crystal  symmetry  functional  result  experiment
Sr2YVO6  P21/c  HSE  theoretical least direct gap 3.09 eV  -
K5V3F20  P21/c  HSE  theoretical least direct gap 3.51 eV  -
NbReO6  #1  r2SCAN+rVV10  theoretical least direct gap 2.04 eV  -
K2Ga2As2O7  #166  HSE  theoretical least direct gap 5.57 eV  -
BaHfN2  #194  HSE  theoretical least direct gap 1.31 eV  BaHfN2 (P4/nmm): smallest direct gap 2.18 eV (298 K, diffuse reflectance)
NaSc2BF2  P-3m1  r²SCAN  theoretical least direct gap 0.16 eV  -
NaGaTeSe  #9  HSE  theoretical least direct gap 2.54 eV; theoretical band gap with spin-orbit coupling 2.41 eV  -
LaThTaO6  #150  r²SCAN  theoretical least direct gap 4.84 eV  -